Calculated properties

| compound | symmetry | system | theory | remark | result | experiment |
|---|---|---|---|---|---|---|
| RuNiSi2 | Cm | - | DFT (PBEsol) | - | cell volume per atom 11.9 Å3/atom | - |
| orthorhombic cobalt monoboride | Pnma | - | DFT (LDA) | - | cell volume per atom 7.3 Å3/atom | volume = 7.86 Å³/atom (diffraction) |
| monoclinic NaAuSe2 | C2/m | - | DFT (PBEsol) | without LO-TO splitting | highest-frequency Γ mode without LO–TO splitting 219 cm-1 | NaAuSe2 (P21/c): highest zone-centre phonon = 236 cm⁻¹ (powder, far-IR absorption) |
| tetragonal TaNi2B2 | I4/mmm | at the lattice parameters of HfNi2B2 | DFT (PBEsol) | - | ρλ product along [001] 5.443 10⁻¹⁶ Ω m² | - |
| monoclinic ZnCdSn2P2As2 | C2 | uniaxially strained by +1% along [001] | hybrid DFT (HSE06) | - | cell volume per atom 25.6 Å3/atom | - |
| cubic Ir4N | Pm-3m | - | vdW-DF-cx | - | cell volume per atom 13.2 Å3/atom | - |
| Hf3ZrCN3 | Immm | - | DFT (r2SCAN) | - | bulk resistivity at room temperature 13.5 uOhm cm | - |
| Ta6C3N | R3 | - | optB88-vdW | - | average DOS within approximately ±0.2 eV of the Fermi level 0.466 states/eV per atom | - |
| orthorhombic Ni3S | Cmcm | under biaxial strain of +3% in the (001) plane | OFR2 | - | average DOS within approximately ±0.2 eV of the Fermi level 1.055 states/eV per atom | - |
| tetragonal FrNa2AsSe4 | I-42m | at the lattice parameters of FrNa2AsS4 | hybrid DFT (HSE06) | - | calculated direct band gap 2.267 eV | - |
| orthorhombic Ti2In | Cmcm | -2.25% biaxial strain parallel to (001), zero out-of-plane strain | PET-OMat-S (machine-learned potential) | without LO-TO splitting | highest-frequency Γ mode without LO–TO splitting 284 cm-1 | - |
| tetragonal PtPdPb4 | P4/mmm | - | DFT (r2SCAN) | - | lowest optical phonon frequency at Γ (imaginary shown as negative) 36.84 cm-1 | - |
| cubic strontium yttrium oxide | Fd-3m | - | SevenNet-l3i5 (machine-learned potential) | - | VRH shear modulus G 39.98 GPa; E_VRH 106.7 GPa; C11 140.8 GPa; C12 90.36 GPa; C44 54.45 GPa; highest Γ-point phonon frequency of the simulation cell 535.2 cm-1 | SrY2O4 (Pnma): shear modulus = 64 GPa (polycrystal, 99% dense, ultrasonic pulse-echo), Young's modulus = 162 GPa (polycrystal, 298 K, 98.8% dense, ultrasonic pulse-echo) |
| tetragonal BeMgSn2As4 | I-42m | - | DFT (PBEsol) | - | cell volume per atom 24.5 Å3/atom | - |
| rhombohedral CoNiGe4 | R-3m | - | MACE-MPA-0 (machine-learned potential) | - | bulk modulus B0 124 GPa | - |
| orthorhombic MgCd3SeTe3 | Pmm2 | +2% axial strain along [010] at fixed cross-section | optPBE-vdW | - | E_strain 2.197 meV per atom; uniaxial tensile stress (negative in compression) 1.151 GPa | - |
| rhombohedral Ga5Al2P3Sb4 | R3m | under 4.5 GPa pressure | PET-OMAD-S+D3(BJ) (machine-learned potential) | - | lowest optical phonon frequency at Γ (imaginary shown as negative) 22.58 cm-1 | - |
| tetragonal CuAu2Zn | I-4m2 | - | WC | doubtful: it includes the strain energy of another functional's geometry | formation energy per atom -0.14 eV atom⁻¹ | - |
| orthorhombic LaCo2B2 | Fddd | at the lattice parameters of YCo2B2 | DFT (r2SCAN) | - | calculated band gap 0.00 eV | unstrained LaCo2B2 (I4/mmm): band gap = 0 eV (metallic, no gap) |
| 10H-zinc sulphide | - | under biaxial strain of -2.4% in the (0001) plane | r²SCAN+D3(BJ)-ATM | - | lowest optical phonon frequency at Γ (imaginary shown as negative) 27.14 cm-1; mean electronic dielectric constant ε∞ 5.455; mean long-wavelength refractive index 2.336; ne − no 0.048 | unstrained ZnS (ZnS type): electronic permittivity = 5.07; unstrained ZnS (phase not stated): refractive index = 2.37 (mean index); unstrained ZnS (wurtzite, P63mc): size of the birefringence = 0.02 |
| AlB2-type titanium diboride | P6/mmm | - | AM05 | - | cell volume per atom 8.4 Å3/atom | volume = 8.59 Å³/atom (diffraction) |
| cubic ScCo | Pm-3m | - | r²SCAN+SOC | - | net magnetic moment μ 0.13 μB/atom | - |
| tetragonal Rb2TeBr4 | I4/mmm | at the lattice parameters of Rb2SeBr4 | GW (G0W0@PBEsol) | - | calculated band gap 3.80 eV | - |
| rhombohedral MnRhF6 | R-3 | at the lattice parameters of CoRhF6 | DFT (PBEsol) | - | lowest optical phonon frequency at Γ (imaginary shown as negative) 119.0 cm-1 | - |
| tetragonal CeCoIrGe2 | I-4m2 | - | PET-OMat-S (machine-learned potential) | - | formation energy per atom -0.65 eV atom⁻¹ | - |
| orthorhombic B5P2As2Sb | Imm2 | - | DFT (PBEsol) | - | calculated direct band gap 0.520 eV | - |
| tetragonal CrWMo2Pt8 | I4/mmm | - | DFT (PBEsol) | - | net magnetic moment μ 0.06 μB/atom | - |
| rhombohedral barium hexafluoronickelate(IV) | R-3m | - | DFT (r2SCAN) | - | a-axis length 7.320 Å; length of lattice vector c 6.965 Å; density ρ 4.779 g cm⁻³; average nearest-neighbor distance ⟨dNN⟩ 1.904 Å; shortest F–neighbor distance in the first coordination shell 1.776 Å; maximum first-shell F–neighbour separation r_max 1.776 Å | - |
| tetragonal lithium zinc phosphate | I-4 | +1% axial strain along [100] at fixed cross-section | DD-r²SCANH | - | calculated band gap 8.63 eV | - |
| Ta3Cr | P4/mmm | - | hybrid DFT (HSE06) | - | formation energy per atom 0.23 eV atom⁻¹ | - |
| hexagonal TiCd2 | P6/mmm | - | hybrid DFT (HSE06) | - | formation energy per atom 0.08 eV atom⁻¹ | - |
| Pt7Pd | Fm-3m | - | PBEsol+DMFT | - | highest long-lived on-site d-electron moment in the paramagnetic (PM) phase 0.101 μB; max. d-shell μ_inst 0.760 μB; quasiparticle mass renormalisation 1.019 | - |